MnZr2Ta (No. 71), on the lattice of TaNb2Mn by DFT-LDA → DOS near EF (about ±0.2 eV) 0.949 states/eV per atom, average electron speed at the Fermi level 3.733 10⁵ m/s
Mn2SrSb2 (No. 164) by hybrid DFT (HSE06) (remark: not the ground state; doubtful: it relaxed to a cell whose proportions differ from the given one's by over 8%) → net magnetic moment μ 2.00 Bohr magnetons per atom
Ti3Se2S4 (C2/m) by rVV10 → volume per atom 20.6 Å^3/atom
alpha-nitrogen dioxide by r2SCAN+D3(BJ) → lowest optical-branch frequency at the BZ center (negative for an imaginary mode) 60.92 cm^-1
ordered Cd0.8Hg0.2S0.2Se0.8 (No. 160), +1.6% biaxial strain in the (0001) plane, other dimensions held by DD-r2SCANH → calculated bandgap 1.08 eV
WMo3SSe7 (P3m1) by HSE06+D3(BJ) → calculated minimum direct band gap 1.419 eV
Ga5N3As2 (R3m), at 7.5 GPa by vdW-DF-cx → volume per atom 15.0 Å^3/atom
Ga2In5N3As4 (No. 160) by DFT (PBEsol) → DOS near EF (about ±0.4 eV) 0.157 states/eV per atom
BaCaPH (P63mc) by HISS → calculated minimum direct band gap 2.754 eV
PbGe2Te3 (No. 8), -1% biaxial strain in the (001) plane by DFT (PBEsol) (remark: without LO-TO splitting) → highest-frequency Γ mode without LO–TO splitting 138 cm^-1
Tl2ZnSe4 (No. 111) by DFT-LDA → calculated bandgap 0.00 eV
TiSnS2Se2 (No. 156), at 4 GPa by hybrid DFT (HSE06) → calculated bandgap 0.55 eV
delafossite silver aluminate (No. 166), -1.6% biaxial strain in the (0001) plane by DFT (PBEsol) → volume per atom 10.7 Å^3/atom; vs lab value: unstrained AgAlO2 (P63/mmc): volume 11.09 Å³/atom (diffraction)
ordered MnCd0.5Zn0.5O2 (No. 121) by DFT (r2SCAN) (remark: not the ground state) → lowest optical-branch frequency at the BZ center (negative for an imaginary mode) 96.96 cm^-1
silver cadmium iodide (Ag2CdI4) (No. 121), -2.4% biaxial strain in the (100) plane by GFN1-xTB (tight binding) → lowest optical-branch frequency at the BZ center (negative for an imaginary mode) 36.16 cm^-1
Al3P2As (I-4m2) by DFT (PBEsol) → calculated bandgap 1.36 eV
ordered LiBaP0.5As0.5 (No. 187) by DFT (PBEsol) (remark: without LO-TO splitting) → highest-frequency Γ mode without LO–TO splitting 359 cm^-1
epsilon-InAu3, -1.5% biaxial strain in the (001) plane by MACE-MPA-0 (machine-learned potential) (remark: without LO-TO splitting) → highest-frequency Γ mode without LO–TO splitting 132 cm^-1
YSc2GaN (P4/mmm) by DFT (r2SCAN) → lattice parameter a 4.410 Å, cell length c 4.691 Å, density ρ 4.778 g/cm³, nearest-neighbor distance averaged over all atoms 2.416 Å
BiAu4In4Sb3 (No. 215) by revTPSS (remark: doubtful: it includes the strain energy of another functional's geometry) → formation energy -0.02 eV per atom
CdSr2H6 (No. 225) by DFT-LDA (remark: doubtful) → orientationally averaged electronic relative permittivity εr,∞ 6.700, isotropically averaged refractive index n(λ → ∞) 2.588
Cs4HFBr2 (No. 10) by DFT (PBEsol) (remark: doubtful) → hole eff. mass (directional harmonic avg.) 1.817 m₀
CuAl2-type In2Ag, at 0.5 GPa by DFT (r2SCAN) → DOS near EF (about ±0.2 eV) 0.377 states/eV per atom
CaVMnP2 (I-4m2) by DFT (r2SCAN) (remark: doubtful: it relaxed to a cell whose proportions differ from the given one's by over 8%) → DOS near EF (about ±0.2 eV) 0.364 states/eV per atom, near-EF spin polarization -69.13 %, largest single-site spin moment (m_max) 3.480 Bohr magnetons
Cu2HgTiTe4 (I-42m) by PET-OMAD-S (machine-learned potential) (remark: without LO-TO splitting) → highest-frequency Γ mode without LO–TO splitting 285 cm^-1
TaLiS3 (No. 161) by DFT (r2SCAN) → formation energy -1.17 eV per atom
Ga6NP4As (No. 146) by r2SCAN+D3(BJ)+SOC → hole eff. mass (directional harmonic avg.) 0.336 m₀
Sn3Fe6SiGe2 (No. 71) by TM (remark: doubtful: it includes the strain energy of another functional's geometry) → Fe2SnGe–Fe2SnSi mixing energy (Fm-3m endmembers as reference) 3.636 meV per atom
In4BSb5 (No. 160) by DFT (r2SCAN) → density ρ 5.618 g/cm³, nearest-neighbor distance averaged over all atoms 2.672 Å, lattice parameter a 4.472 Å, cell length c 55.24 Å, average nearest-neighbor distance at the 4-coordinate In site 2.796 Å
SnPb2ZnTe4 (No. 10) by DFT (PBEsol) → lowest optical-branch frequency at the BZ center (negative for an imaginary mode) -27.16 cm^-1
AlB2-type magnesium diboride (No. 191), +4.5% shear strain between [1-100] and [11-20] by hybrid DFT (HSE06) → DOS near EF (about ±0.2 eV) 0.177 states/eV per atom, average electron speed at the Fermi level 9.811 10⁵ m/s, strain energy 10.32 meV per atom, τ 8.839 GPa
ordered Hf0.25Ti0.75C (No. 221) by DFT (PBEsol) → ρ(300 K) 15.5 μΩ·cm